Task: estimate the r²SCAN+rVV10 result for Ag3MnF7 (Cm).
Answer: ΔEf -1.9 eV per atom

Q: What does r²SCAN give for hcp Sc?
A: The ΔEf is 0.0 eV per atom.

Task: estimate the r²SCAN+rVV10 result for Nb2Te3 (C2/m).
Answer: ΔEf -0.5 eV per atom

Q: What does GGA-PBEsol give for Sb₉V₆Zr₂ (P4/nmm, no. 129)?
A: The ΔEf is -0.3 eV per atom.

Q: What does GGA-PBEsol give for Mo₇SnW₂₄ (Fm-3m, no. 225)?
A: The ΔEf is 0.0 eV per atom.

Task: estimate the r²SCAN result for Mg17InAl11 (Cm).
Answer: ΔEf 0.0 eV per atom

Task: estimate the r²SCAN+rVV10 result for CsHoK₂O₈P₂ (P-3m1, no. 164).
Answer: ΔEf -2.9 eV per atom

Task: estimate the r²SCAN result for Hf₃N₄Sr (P6₃/mmc, no. 194).
Answer: ΔEf -1.8 eV per atom

Task: estimate the r²SCAN result for La₃Pd₁₂Zr (P4/mmm, no. 123).
Answer: ΔEf -0.8 eV per atom

Measurements on Co2GaV (Fm-3m) find a formation enthalpy of -113.6 kJ/mol (powder, 298 K, high-temperature direct synthesis calorimetry).
Q: What does r²SCAN give for L21 Co₂GaV?
A: The ΔEf is -0.3 eV per atom.

Task: estimate the r²SCAN result for Ni₄Si₄Y₃ (Immm, no. 71).
Answer: ΔEf -0.9 eV per atom

Task: estimate the r²SCAN result for NaMgAs (P4/nmm).
Answer: ΔEf -0.8 eV per atom

Task: estimate the DFT-LDA result for Sc3Ir4Zn (P4/mmm).
Answer: ΔEf -0.8 eV per atom

Task: estimate the DFT-LDA result for B₂LaNi₈Sr (P6/mmm, no. 191).
Answer: ΔEf -0.4 eV per atom

Q: What does r²SCAN+rVV10 give for As₆Ca₅Sn₂ (Pbam, no. 55)?
A: The ΔEf is -1.1 eV per atom.

Task: estimate the r²SCAN result for Ag₃Au₇ (C2/m, no. 12).
Answer: ΔEf -0.1 eV per atom

Task: estimate the r²SCAN result for MnMoZr (Cmcm, no. 63).
Answer: ΔEf -0.1 eV per atom

Q: What does r²SCAN give for Y3IrGa3Ge2 (P-62m)?
A: The ΔEf is -0.9 eV per atom.

Task: estimate the r²SCAN result for MnNi3Ge2 (P63/mmc).
Answer: ΔEf -0.3 eV per atom

Q: What does r²SCAN give for Li8Mg48Sc7GaO64 (I4/mmm)?
A: The ΔEf is -3.0 eV per atom.

Task: estimate the r²SCAN+rVV10 result for Ge₂InYb₂ (P4/mbm, no. 127).
Answer: ΔEf -0.8 eV per atom

Task: estimate the HSE result for ordered In₀.₅Ga₁.₅O₃ (Cm, no. 8).
Answer: ΔEf -1.8 eV per atom

Task: estimate the r²SCAN result for NaPO2NH (R-3).
Answer: ΔEf -1.6 eV per atom

Task: estimate the GGA-PBEsol result for ErSiTa (P4/nmm, no. 129).
Answer: ΔEf -0.6 eV per atom

Q: What does r²SCAN+rVV10 give for Ag₃P₂Tl₃ (R-3m, no. 166)?
A: The ΔEf is 0.1 eV per atom.

Task: estimate the r²SCAN+rVV10 result for Nb₅O₁₅Sr₄ (C2/m, no. 12).
Answer: ΔEf -3.2 eV per atom

Q: What does r²SCAN+rVV10 give for orthorhombic InO₃Sm?
A: The ΔEf is -2.9 eV per atom.

Task: estimate the r²SCAN result for TiTaCu2 (P4/nmm).
Answer: ΔEf 0.0 eV per atom

Q: What does r²SCAN+rVV10 give for Bi₈Ge₇PbSe₂₀ (P3m1, no. 156)?
A: The ΔEf is -0.3 eV per atom.

Q: What does r²SCAN give for RhScZn (I4mm, no. 107)?
A: The ΔEf is -0.7 eV per atom.

Q: What does r²SCAN+rVV10 give for As16S17 (P1)?
A: The ΔEf is -0.1 eV per atom.

Experiment gives CuInSe2 (I-42d) a formation enthalpy of -200 kJ/mol.
Task: estimate the r²SCAN+rVV10 result for CuAu-type CuInSe₂.
Answer: ΔEf -0.5 eV per atom